DFT results

- Au2CuAl in Fm-3m: r²SCAN share of sunlight that a flat surface absorbs 22 %, plasmonic quality −ε1/ε2 at 633 nm 1.64, reflectance at 633 nm 74 %, transmittance of daylight through a film 10 nm thick 39 %, contrast of the reflectance between polarisations at 633 nm 0 points, ratio of the second-greatest to the greatest of the three principal plasma energies 1
- Mo6NaS8 in R-3: PBEsol density 5.29 g/cm³, states at Fermi level 0.47 per eV per atom
- TcIr7 in Fm-3m: PBEsol coherence length without defects 741 nm, product of λ and the phonons' mean square energy 176 meV², London penetration depth without defects 28 nm, logarithmic mean energy of the phonons that couple 19.1 meV
- BOF (boron fluoride oxide) in Pca2_1: r²SCAN density 2.65 g/cm³, energy above competing phases -16 meV/atom, cohesive energy 6.06 eV/atom
- AgCsTe in P4/nmm: r²SCAN electronic permittivity 6.00
- CsF3 (caesium trifluoride) in I4/mcm: r²SCAN theoretical band gap 2.9 eV
- KRu2Ge2 in Fddd: r2SCAN, for the best-conducting or the mean polarisation (remark: above a zero of ε1 at 1.00 eV that is too damped to count) energy of the lowest plasmon for the best-conducting or the mean polarisation 14.49 eV
- SmOI in R-3m: r2SCAN+rVV10 volume 25 Å³/atom
- Si3H in P-3m1: r2SCAN+D3 volume 18 Å³/atom
- Hf2GaGeTe2 in P-4m2: r²SCAN resistivity at 300 K of a square wire 8 nm wide in r2SCAN 45.8 μΩ cm
- CaAs2O6 in P-31m: r2SCAN, of the electrons alone refractive index 1.830, birefringence 0.171; vs measured: refractive index 1.635 (at 589 nm, greatest principal value)
- NaInS2 in R-3m: r²SCAN net moment 0.0 μB/atom
- SrUO4 (strontium monouranate) in R-3m, temperature: 600: Boltzmann equation in PBEsol mean lattice thermal conductivity in PBEsol at 600 K 4.27 W/(m K)
- CsMgF3 in Pm-3m: r2SCAN+rVV10 net moment 0.0 μB/atom
- SnAuAs in Cc: HSE06 theoretical least direct gap 0.35 eV
- CdAgCsSe2 in Cmme: DD-RSH-CAM with spin-orbit coupling theoretical excess of the least direct gap over the band gap by DD-RSH-CAM 0.35 eV
- KNaAl2Se4 in I422: r2SCAN+rVV10 theoretical gap's slope with the logarithm of the volume -3.28 eV, gap's slope with pressure 106.0 meV per GPa, theoretical least direct gap's slope with the logarithm of the volume -3.14 eV
- Cs3PO4 (tricesium phosphate) in R3: r²SCAN energy of formation -2.2 eV/atom; vs measured: Cs3PO4 (Pnma): formation enthalpy -1909 kJ/mol, or -2.473 eV/atom (298 K)
- rocksalt indium(II) selenide in Fm-3m: r²SCAN net moment 0.0 μB/atom
- Hg(SCN)2 (mercuric thiocyanate) in C2/m: r2SCAN+rVV10 volume 19 Å³/atom; vs measured: volume 20.12 Å³/atom (diffraction)
- Pb6IrSr2 in Fm-3m: r²SCAN energy of formation -0.2 eV/atom
- BiBr (bismuth(I) bromide) in P6_3/mmc: r2SCAN+rVV10 net moment 0.0 μB/atom
- Al3GaAu2 in Pn-3m, wavelength: 633, thickness: 10: PBEsol least plasma energy over polarisations 7.44 eV, ratio of the second-greatest to the greatest of the three principal plasma energies 1, reflectance at 633 nm 34 %, plasmonic quality −ε1/ε2 at 633 nm 0.00, lightness L* 74, redness a* -5
- MgLi4Sb2 in R-3m: r²SCAN energy of formation -0.7 eV/atom
- Ga8Cu3Pt in P4/mmm: LDA volume 15 Å³/atom
- CaLuO(BO3) in P21/m: r²SCAN theoretical band gap 4.7 eV
- RuCd2H6 in R-3: G₀W₀@r2SCAN theoretical excess of the least direct gap over the band gap by G0W0, before the exciton 0.20 eV
- MgRbPS4 in I-4: r2SCAN+rVV10 density 2.47 g/cm³, cohesive energy 3.64 eV/atom
- ZnNa4PCl3 in P6_3/mmc: r2SCAN+rVV10 energy of formation -1.6 eV/atom
- MoLa2O6 in I4_1/acd: HSE06 theoretical band gap 4.0 eV; vs measured: optical gap 3.65 eV (at an unstated temperature, by reflection spectroscopy, on a powder)
- ScHgCl4 in P-1: r2SCAN+rVV10 energy of formation -1.9 eV/atom
- PtCa in Cmcm, NM calculation: r²SCAN energy of formation -0.9 eV/atom